DFT results

Mg₂Cd₂S₃Se in R-3m by DFT-LDA (remark: doubtful: the gap is so narrow that the bands may be inverted) => hole conductivity effective mass (directional harmonic mean) 0.413 m₀
VCd in P2₁/m by DFT (PBEsol) => ΔE_f 0.24 eV atom⁻¹
SeO2 in Pmc21, -0.75% biaxial strain in the (100) plane by rev-vdW-DF2 (remark: doubtful: it relaxed to a cell whose proportions differ from the given one's by over 8%) => mean atomic volume 14.0 Å³/atom [observed: unstrained SeO2 (P42/mbc): volume 14.58 Å³/atom (139 K, diffraction)]
Co₃Ni₂Cu in P3m1 by DFT (PBEsol) => length of lattice vector a 2.460 angstrom, c-axis length 12.06 angstrom, theoretical density 9.399 g/cm^3, nearest-neighbor distance averaged over all atoms 2.425 angstrom
HfV5 in Cmmm by WC => mean atomic volume 14.5 Å³/atom
Cu2Ni3Sn2 in C2/m by DFT (PBEsol) => density of states within about 0.2 eV of the Fermi energy 0.598 states/eV per atom
Mn₄Fe₃Ni in Fmmm by TM => density of states within about 0.2 eV of the Fermi energy 1.279 states/eV per atom, spin polarization around the Fermi energy 25.03 %, largest on-site spin moment 2.385 Bohr magnetons
WGaBr₆ in F-43m, in the WGaCl₆ lattice by PBEsol+SOC => density of states within about 0.2 eV of the Fermi energy 0.592 states/eV per atom
Mo₄GeC₂As in P-6m2, in the Cr₄GeC₂As lattice by PBEsol+DMFT => largest long-lived d-shell local moment in the paramagnetic state 0.102 Bohr magnetons, max. instantaneous d moment 1.731 Bohr magnetons, m*/m_band 1.097
Nb5Zn in P4/mmm by MACE-MPA-0 (machine-learned potential) => ΔE_f 0.04 eV atom⁻¹
TiSn₂NbSe₈ in P3m1 by vdW-DF-cx => calculated energy gap 0.00 eV
CoNi₂Ga in P4/mmm, -3% isotropic strain within the (001) plane by PBEsol+DMFT => largest long-lived d-shell local moment in the paramagnetic state 0.843 Bohr magnetons, max. instantaneous d moment 1.560 Bohr magnetons, m*/m_band 2.149
BaCuSO in Pmmm, ε_[001] = +1.5%, uniaxial by r2SCAN+D3(BJ)-ATM => density of states within about 0.2 eV of the Fermi energy 0.388 states/eV per atom, average Fermi velocity 4.476 10⁵ m/s
Pt3AgCu4 in Pmm2 by DFT (PBEsol) => density of states within about 0.2 eV of the Fermi energy 0.495 states/eV per atom
MgSc₂Fe in P4/mmm, -1% isotropic strain within the (001) plane by TM => density of states within about 0.2 eV of the Fermi energy 0.380 states/eV per atom, energy difference ΔE with respect to the unstrained lattice 1.757 meV/atom, average in-plane stress (tensile positive) -1.425 GPa
Pb4AtI7 in Cm by SCAN+rVV10 (remark: doubtful: it includes the strain energy of another functional's geometry) => ΔE_f -0.88 eV atom⁻¹